First-principles data

With DFT (r2SCAN), we obtain for SnGe5 (Imm2) (+4.5% equibiaxial strain in (010)) (remark: without LO-TO splitting) a highest Γ-point phonon frequency of 263 cm^-1.
Calculations on orthorhombic nickel germanide (Pnma) (-1% equibiaxial strain in (001)) with MACE-MPA-0 (machine-learned potential) (remark: without LO-TO splitting) yield a highest Γ-point phonon frequency of 258 cm^-1.
Calculations on InGa2NAs2 (Imm2) with PET-OMAD-S (machine-learned potential) (remark: without LO-TO splitting) yield a highest Γ-point phonon frequency of 435 cm^-1.
Calculations on CSi3 (Pmmn) with DFT (r2SCAN) (remark: without LO-TO splitting) yield a highest Γ-point phonon frequency of 793 cm^-1.
With SevenNet-l3i5 (machine-learned potential), we obtain for CaPd2AgZn2 (P-3m1) (remark: without LO-TO splitting) a highest Γ-point phonon frequency of 202 cm^-1.
With hybrid DFT (HSE06), we obtain for PtAu3 (C2/m) (remark: without LO-TO splitting) a highest Γ-point phonon frequency of 160 cm^-1.
Calculations on methane (CH4) (C2/c) (at 2 GPa) with rVV10 (remark: without LO-TO splitting) yield a highest Γ-point phonon frequency of 3103 cm^-1.
With DFT (r2SCAN), we obtain for TiFeNiAl (F-43m) (+4.5% (001) biaxial strain, out-of-plane dimension fixed) (remark: doubtful; without LO-TO splitting) a highest Γ-point phonon frequency of 318 cm^-1.
With DFT (r2SCAN), we obtain for LiCd2AlO4 (I-42m) (in the LiZn2AlO4 lattice) (remark: without LO-TO splitting) a highest Γ-point phonon frequency of 832 cm^-1.
With DFT (PBEsol), we obtain for MnIn2 (P4/mmm) (remark: without LO-TO splitting) a highest Γ-point phonon frequency of 248 cm^-1.
With PET-OMAD-S (machine-learned potential), we obtain for Ga3AlP2N2 (Cmm2) (remark: without LO-TO splitting) a highest Γ-point phonon frequency of 547 cm^-1.
In experiments on BaWO4 (I41/a), the highest zone-centre phonon is 924 cm⁻¹ (scheelite, tetragonal, powder, Raman). Calculations on tetragonal barium tungstate with PBE0+SOC (remark: without LO-TO splitting) yield a highest Γ-point phonon frequency of 960 cm^-1.
With DFT (r2SCAN), we obtain for KGaSiS4 (I-4) (remark: without LO-TO splitting) a highest Γ-point phonon frequency of 508 cm^-1.
With rVV10, we obtain for Sn2TiS3Se3 (P3m1) (remark: without LO-TO splitting) a highest Γ-point phonon frequency of 314 cm^-1.
With DFT (PBEsol), we obtain for GaAlAsSb (Pmm2) (remark: without LO-TO splitting) a highest Γ-point phonon frequency of 343 cm^-1.
With DFT (r2SCAN), we obtain for CaBa4Se3S2 (Cm) (remark: without LO-TO splitting) a highest Γ-point phonon frequency of 217 cm^-1.
Calculations on Ga3AlPAs3 (Pmm2) ([010] axis strained uniaxially by +0.75%) with DFT (PBEsol) (remark: without LO-TO splitting) yield a highest Γ-point phonon frequency of 412 cm^-1.
With DFT (PBEsol), we obtain for Nb2Cr3Mo (R-3m) (remark: without LO-TO splitting) a highest Γ-point phonon frequency of 402 cm^-1.
With PET-OMat-S (machine-learned potential), we obtain for Hf2ZrCuN (P4/mmm) (remark: without LO-TO splitting) a highest Γ-point phonon frequency of 606 cm^-1.
With DFT (r2SCAN), we obtain for Pb8S3SeTe4 (R-3m) (remark: without LO-TO splitting) a highest Γ-point phonon frequency of 161 cm^-1.
With PET-OMat-S (machine-learned potential), we obtain for In3GaPSb3 (R3m) (remark: without LO-TO splitting) a highest Γ-point phonon frequency of 286 cm^-1.
With MACE-MPA-0 (machine-learned potential), we obtain for CaMg2Cu2 (I4/mmm) (remark: without LO-TO splitting) a highest Γ-point phonon frequency of 266 cm^-1.
Experiment gives unstrained AgGaS2 (I-42d) a highest zone-centre phonon of 368.3 cm⁻¹ (E(TO) mode). With PET-MAD-S 1.6 (machine-learned potential), we obtain for tetragonal silver thiogallate (uniaxially strained by +1.5% along [001], zero transverse strain) (remark: without LO-TO splitting) a highest Γ-point phonon frequency of 337 cm^-1.
With DFT (PBEsol), we obtain for VRu2Zn (P4/mmm) (remark: without LO-TO splitting) a highest Γ-point phonon frequency of 256 cm^-1.
With rVV10, we obtain for SnHgSe2 (Pmmn) (remark: without LO-TO splitting) a highest Γ-point phonon frequency of 164 cm^-1.
With DFT (PBEsol), we obtain for La2Ru3Pt (R-3m) (on the lattice of La2Ru3Co) (remark: without LO-TO splitting) a highest Γ-point phonon frequency of 264 cm^-1.
In experiments on CoSi (B20 cubic, P213), the highest zone-centre phonon is 423.4 cm⁻¹ (single crystal, 40 K, inelastic neutron scattering). Calculations on cobalt monosilicide (CoSi) (Pnma) with DFT (PBEsol) (remark: without LO-TO splitting) yield a highest Γ-point phonon frequency of 466 cm^-1.
With DFT (r2SCAN), we obtain for InAl4N4Sb (R3m) (remark: without LO-TO splitting) a highest Γ-point phonon frequency of 864 cm^-1.
With DFT (r2SCAN), we obtain for ZrVBi (I4/mmm) (in the ZrVSb lattice) (remark: without LO-TO splitting) a highest Γ-point phonon frequency of 292 cm^-1.
Calculations on LiSc2NbO6 (R3) with MACE-MPA-0 (machine-learned potential) (remark: without LO-TO splitting) yield a highest Γ-point phonon frequency of 704 cm^-1.
Calculations on MgZrRu4 (F-43m) with MACE-MPA-0 (machine-learned potential) (remark: without LO-TO splitting) yield a highest Γ-point phonon frequency of 235 cm^-1.
Calculations on Ti3Ir2NiAl3 (P-62m) with optB88-vdW (remark: without LO-TO splitting) yield a highest Γ-point phonon frequency of 361 cm^-1.